According to PET-OMat-S (machine-learned potential), Mo2 N3 Ta1 [P-3m1, #164] has a volume of 10.3 Å³/atom.

According to PBE+D3(BJ), ordered In$_{0.5}$Ga$_{0.5}$S [P-6m2, #187] (at a pressure of 1.5 GPa) has a volume of 22.9 Å³/atom.

According to GGA-PBE, Co1 Mn1 Ni1 Ru1 [Pmmm, #47] has a volume of 11.7 Å³/atom.

At the SevenNet-l3i5 (machine-learned potential) level, Ga1 N4 Sc2 Y1 [I4/mmm, #139] shows a volume of 12.1 Å³/atom.

At the PET-MAD-S 1.6 (machine-learned potential) level, Al2 B1 N3 [Immm, #71] shows a volume of 7.4 Å³/atom.

At the PET-OMAD-S (machine-learned potential) level, HfGe2 [Cmcm] (-1% biaxial strain in the (001) plane) shows a volume of 17.2 Å³/atom. In the lab, unstrained HfGe2 (Cmcm) shows a volume of 18.03 Å³/atom (diffraction).

At the GGA-PBE level, MnIrSi [Pnma] shows a volume of 14.1 Å³/atom.

According to SevenNet-0 (machine-learned potential), ordered Mg$_{0.5}$Zn$_{0.5}$O [Cm, #8] has a volume of 12.3 Å³/atom.

According to AM05, Ge1 Si10 Sn1 [Cm, #8] has a volume of 21.3 Å³/atom.

According to SevenNet-0 (machine-learned potential), molybdenum monoarsenide [I4$_{1}$md, #109] has a volume of 16.4 Å³/atom.

According to r²SCAN, In1 K1 S2 [R-3m, #166] has a volume of 24.0 Å³/atom. When In1 K1 S2 (C2/c) is measured, the volume is 27.91 Å³/atom (diffraction).

At the GGA-PBEsol level, tantalum phosphide [P-6m2, #187] shows a volume of 15.5 Å³/atom.

At the GGA-PBE level, I2 O1 Sr2 [Ibam, #72] shows a volume of 33.0 Å³/atom. Experimentally, it has a volume of 31.09 Å³/atom (173 K, diffraction).

At the GGA-PBEsol level, HfTiV2N4 [P2/m] (+3% biaxial strain in the (001) plane) shows a volume of 9.8 Å³/atom.

According to GGA-PBE, Al1 Ga1 In1 Lu1 O6 [Cm, #8] (uniaxial [010] strain of +1.2%) has a volume of 12.0 Å³/atom.

At the r²SCAN level, NaScZn4N4 [P2/m] shows a volume of 11.4 Å³/atom.

At the PBE+U level, K1 Li7 Mn2 O6 [C2/m, #12] shows a volume of 12.0 Å³/atom.

At the GGA-PBEsol level, CuAu-ordered Al$_{0.5}$Ga$_{0.5}$As (under biaxial strain of +1.5% in the (110) plane) shows a volume of 23.1 Å³/atom.

At the PET-OMat-S (machine-learned potential) level, thorium diantimonide [P4/nmm, #129] shows a volume of 29.9 Å³/atom. Experimentally, ThSb2 (P4/nmm) has a volume of 28.97 Å³/atom (diffraction).

According to r²SCAN, TiW [P21/m] (+0.5% biaxial strain in the (001) plane) has a volume of 16.2 Å³/atom.

According to EAM (force field), L10 AuAg [P4/mmm] (-1.5% uniaxial strain along [100]) has a volume of 16.7 Å³/atom.

According to GGA-PBEsol, ordered Mg$_{0.8}$Zn$_{0.2}$O [R-3m, #166] (uniaxial [0001] strain of -0.5%) has a volume of 9.4 Å³/atom.

At the PBE+D3(BJ) level, HfSnS4 [P-3m1] (-0.5% uniaxial strain along [11-20]) shows a volume of 22.1 Å³/atom.

At the LDA level, Al1 In4 P1 Sb4 [P4mm, #99] shows a volume of 25.9 Å³/atom.